First-principles data

Q: What does PET-OMat-S (machine-learned potential) give for Al3As3V2 (R32)?
A: The polycrystalline shear modulus in the Voigt-Reuss-Hill approximation is 31.96 GPa, the Young's modulus E in the Hill approximation is 85.52 GPa, the elastic stiffness c11 is 127.5 GPa, the elastic stiffness c12 is 70.11 GPa, the elastic stiffness c13 is 65.69 GPa and the elastic stiffness c33 is 134.3 GPa.

Task: estimate the PET-OMAD-S (machine-learned potential) result for GaInSb2 (P3m1).
Answer: formation energy per atom -0.08 eV/atom

Task: estimate the PBEsol result for w-BN (P63mc) (-1.6% biaxial strain in the (11-20) plane).
Answer: effective mass of electrons 0.40 m_e

Q: What does MACE-MPA-0 (machine-learned potential) give for Al5Ni2 (I4/mmm) (+2.4% uniaxial strain along [110], other dimensions held)?
A: The strain energy is 4.957 meV atom⁻¹ and the σ (uniaxial, tension positive) is 4.630 GPa.

Task: estimate the PBEsol result for zinc-blende ZnS (F-43m).
Answer: static dielectric constant ε0 9.0
Measurements on ZnS (F-43m) find a static permittivity of 8.9 (300 K, oscillator fit to infrared reflectivity).

Q: What does SevenNet-0 (machine-learned potential) give for Nb2Pd3Se8 (Pbam) (at 6 GPa)?
A: The mean atomic volume is 20.3 Å^3/atom.

Q: What does SevenNet-l3i5 (machine-learned potential) give for Ge2SSe (P4/nmm)?
A: The mean atomic volume is 23.7 Å^3/atom.

Q: What does r2SCAN+D3(BJ) give for NbSnS4 (P-3m1)?
A: The a is 3.523 Å, the lattice constant c is 11.75 Å, the density ρ is 4.467 g cm⁻³ and the mean NN distance is 2.517 Å.

Task: estimate the PBE result for BaS (P63/mmc) (started as NiAs type).
Answer: calculated E_gap 2.35 eV
Experimentally, BaS (Fm-3m) has a band gap of 4.0 eV.

Task: estimate the vdW-DF2 result for B2NP (P-6m2).
Answer: calculated E_gap 0.76 eV

Q: What does optB88-vdW give for ScN (P63/mmc) (+1.5% biaxial strain in the (0001) plane)?
A: The mean atomic volume is 13.8 Å^3/atom.
When unstrained ScN (Fm-3m) is measured, the volume is 10.94 Å³/atom (diffraction).

Q: What does GFN1-xTB (tight binding) give for AlAs3Ga2 (I-4m2)?
A: The polycrystalline shear modulus in the Voigt-Reuss-Hill approximation is 28.70 GPa, the Young's modulus E in the Hill approximation is 74.07 GPa, the elastic stiffness c11 is 102.1 GPa, the elastic stiffness c12 is 28.63 GPa, the elastic stiffness c13 is 46.13 GPa and the elastic stiffness c33 is 83.62 GPa.

Task: estimate the PBEsol result for Nb2AgCu3 (P3m1).
Answer: formation energy per atom 0.21 eV/atom

Q: What does PBEsol give for Cu2InAlO4 (Imm2) (-3% biaxial strain in the (100) plane)?
A: The a is 3.148 Å, the b-axis lattice constant is 22.07 Å, the lattice constant c is 5.256 Å, the density ρ is 6.055 g cm⁻³, the mean NN distance is 1.843 Å and the min. In–1NN distance is 2.124 Å.

Task: estimate the WC result for O9Pb3Ti2Zr (Cm) (+1% biaxial strain in the (001) plane).
Answer: harmonic mean of the directional hole effective masses 0.552 m_e

Task: estimate the LDA result for a two-dimensional crystal of GaInSe2 (remark: doubtful).
Answer: EA 4.52 eV

Q: What does PBEsol give for B2 AlCo (Pm-3m)?
A: The B0 is 194 GPa.
Experiment gives it a bulk modulus of 162 GPa.

Task: estimate the PBE result for MgPbSSe (R3m).
Answer: lowest ω_opt(Γ) (< 0 if imaginary) 37.79 cm^-1, average ε∞ 6.866, mean long-wavelength refractive index 2.620 and ne − no -0.008

Task: estimate the PBEsol result for a two-dimensional crystal of Cl2Mg.
Answer: ionization potential (IP) 8.22 eV

Task: estimate the LDA result for Ge2HfTa (P4/mmm).
Answer: B0 154 GPa

Task: estimate the r2SCANh result for tetragonal O3PbTi (P4mm) (+3% uniaxial strain along [110]).
Answer: calculated minimum direct band gap 2.972 eV

Task: estimate the r2SCAN result for GaAl7P8 (Pm).
Answer: static dielectric constant ε0 9.8

Task: estimate the PBEsol result for Ag3In (P-3m1) (+2.4% biaxial strain in the (0001) plane, other dimensions held).
Answer: lowest ω_opt(Γ) (< 0 if imaginary) 46.25 cm^-1

Task: estimate the AM05 result for Ru2Co2NiSi10 (R3m).
Answer: N(E) within ~0.4 eV of EF 0.350 states/eV per atom

Q: What does PBEsol give for AgGaMnPt (F-43m)?
A: The density ρ is 11.89 g cm⁻³, the mean NN distance is 2.687 Å, the a is 6.204 Å and the mean bond length between the Ga site and its 8 nearest neighbours is 2.687 Å.

Q: What does PBEsol give for CaMg4Yb (P-6m2)?
A: The mean atomic volume is 27.4 Å^3/atom.

Task: estimate the GW (G0W0 from PBE) result for O4ScTa (P-4m2) (at 4.5 GPa).
Answer: calculated minimum direct band gap 4.270 eV

Q: What does PBE give for C2SiTa (P63mc) (+3% uniaxial strain along [1-100])?
A: The calculated E_gap is 0.00 eV.

Q: What does LDA give for OZn (at 10 GPa)?
A: The mean atomic volume is 10.9 Å^3/atom.
Experimentally, OZn (P63mc) at ambient pressure has a volume of 11.80 Å³/atom (diffraction).

Task: estimate the PBEsol result for N4Ti2VZr (C2/m).
Answer: mean atomic volume 9.8 Å^3/atom

Task: estimate the PBE result for C3HfTaV (P-3m1) (P-3m1 order with 17% unlike pairs).
Answer: formation energy per atom -0.66 eV/atom

Q: What does PBE give for AlGaP2 (R3m) (-1.5% biaxial strain in the (0001) plane)?
A: The strain energy is 5.172 meV atom⁻¹ and the mean in-plane stress σ∥ (positive = tensile) is -2.673 GPa.